{"formula": "chalcopyrite MgSiP2", "case": "+1.6% uniaxial strain along [001]", "xc": "PBEsol", "cell volume per atom [Å³/atom]": 20.8, "observed": "unstrained MgSiP2 (I-42d): volume = 20.65 Å³/atom (diffraction)"}